DFT results

Formula & Space group & System & Functional & Remark & Result & experiment \\
\hline
PtCu$_2$ (11$\bar{2}$0) & P$\bar{3}$m1 & 8.0 Å thick film & r2SCAN+SOC & - & density of states N(E) averaged over approximately E$_F$ ± 0.2 eV 0.551 states/eV per atom & - \\
trilead tetraoxide & P4$_2$/mbc & Cu incorporated on the Pb sublattice (3-fold site), on 1 of 12 sublattice sites & HSE06 & - & calculated largest energy gap near the Fermi level 2.230 eV; calculated occupied-unoccupied gap 2.230 eV; M$_{tot}$ per cell 1 Bohr magnetons; largest local spin magnetic moment μ$_{spin}$ 0.735 Bohr magnetons & Pb3O4 (P42/mbc): band gap 2.1 eV (n-type) \\
Ba3ScBi2O9 & P-3m1 & In substituting for Bi, 1 in 4 & PBEsol & doubtful: the average over energy may be far from the value at the Fermi level itself, and can even change the other way & density of states N(E) averaged over approximately E$_F$ ± 0.4 eV 0.194 states/eV per atom & - \\
VRh$_6$Al & P4/mmm & - & MS1 & - & density of states N(E) averaged over approximately E$_F$ ± 0.4 eV 0.727 states/eV per atom & - \\
KNaTeBr6 & P312 & neutral Ar interstitial, 27-atom cell, from the pure elements & PBEsol & - & formation enthalpy 0.27 eV & - \\
Ni$_3$Pt$_5$Pd$_6$Al$_2$ & C2 & - & SevenNet-l3i5 (machine-learned potential) & - & volume 14.5 Å^3/atom & - \\
LaAlGe$_2$ (001) & Cmcm & 11.8 Å thick film & LDA & - & density of states N(E) averaged over approximately E$_F$ ± 0.2 eV 0.416 states/eV per atom & - \\
Hg$_3$AsS$_4$Cl & P6$_3$mc & Br incorporated on the Cl sublattice, on 1 of 4 sublattice sites & r2SCAN & - & calculated largest energy gap near the Fermi level 1.760 eV; calculated occupied-unoccupied gap 1.760 eV & Hg3AsS4Cl (P63mc): optical gap 2.41 eV (taken as an indirect gap, at room temperature, from a Tauc plot of absorption, on a single crystal) \\
Ga$_3$Al$_3$PAs$_5$ & P1 & neutral Al interstitial, 24-atom supercell, referenced to the pure elements & HSE06 & doubtful: it includes the strain energy of another functional's geometry & formation enthalpy 3.15 eV & - \\
Mn$_3$Ir$_2$Pt$_{10}$Ga & Pmm2 & dopants close together & MACE-MPA-0 (machine-learned potential) & - & defect pairing energy (negative when pairing is favourable) -0.080 eV & - \\
Hf$_4$SnC$_2$Bi & P$\bar{6}$m2 & neutral Bi-on-Hf antisite defect (site 1 of 2), 32 atoms per supercell & rev-vdW-DF2 & - & density of states N(E) averaged over approximately E$_F$ ± 0.4 eV 0.407 states/eV per atom & - \\
boron monoselenide & Fmm2 & nanosheet, 1-layer slab & HSE06+D3 & - & IP 6.17 eV & - \\
wurtzite beryllium monoxide & - & Ag incorporated on the Be sublattice, on 1 of 18 sublattice sites & HSE06 & - & calculated largest energy gap near the Fermi level 5.752 eV; calculated occupied-unoccupied gap 0.000 eV; M$_{tot}$ per cell 1 Bohr magnetons; largest local spin magnetic moment μ$_{spin}$ 0.365 Bohr magnetons & undoped BeO (wurtzite, P63mc): band gap 10.6 eV \\
Mo$_3$Co$_2$NiSi$_3$ & P3m1 & - & PET-OMat-S (machine-learned potential) & - & modulus of rigidity (Hill average) 40.30 GPa; VRH Young's modulus 112.5 GPa; second-order elastic constant C$_{11}$ 212.6 GPa; second-order elastic constant C$_{12}$ 157.7 GPa; second-order elastic constant C$_{13}$ 155.7 GPa; second-order elastic constant C$_{33}$ 252.1 GPa & - \\
Rb$_2$HfClBr$_5$ & I4mm & neutral Rb vacancy, 36-atom supercell, referenced to the pure elements & HSE06 & doubtful: it includes the strain energy of another functional's geometry & formation enthalpy 5.44 eV & - \\
HfSeHBr & - & neutral Se vacancy in a sheet, 36-atom supercell, referenced to the pure elements & PET-OMat-S (machine-learned potential) & - & formation enthalpy 2.89 eV & - \\
InAu$_{2}$Dy & Fm$\bar{3}$m & (110) face, slab thickness = 4.9 Å & PBEsol+SOC & - & net spin moment 1.12 μB per atom & - \\
YNp$_3$H$_8$ & Pm$\bar{3}$m & - & PBEsol & - & net spin moment 0.99 μB per atom & - \\
Bi2SbTe & R-3m & (11-20) surface, 6.9 Å film & MGGAC & - & work function 4.65 eV & - \\
InGaSTe & P$\bar{3}$m1 & - & r2SCAN+D3(BJ) & - & ΔE$_f$ -0.48 eV atom⁻¹ & - \\
Pt$_5$Sn & Cmmm & neutral Pt vacancy (site 1 of 3), 36 atoms per supercell & r2SCAN+SOC & - & density of states N(E) averaged over approximately E$_F$ ± 0.4 eV 0.689 states/eV per atom & - \\
Tl$_2$TiCl$_2$Br$_4$ (001) & C2/m & 11.7 Å thick film & r2SCAN & - & CBM depth below vacuum 5.04 eV & - \\
MnFeS$_2$ & P$\bar{4}$m2 & nanosheet, number of layers: 4 & rVV10 & doubtful & net spin moment 0.25 μB per atom & - \\
BeGeAs$_2$ (110) & I$\bar{4}$2d & 7.6 Å thick film & PBEsol & - & surface formation energy 0.94 J m⁻² & - \\